LaCu6 (Pnma): theory against experiment

Volume: calculated: r²SCAN 14.89 Å³/atom | experiment: 15.47 Å³/atom (diffraction)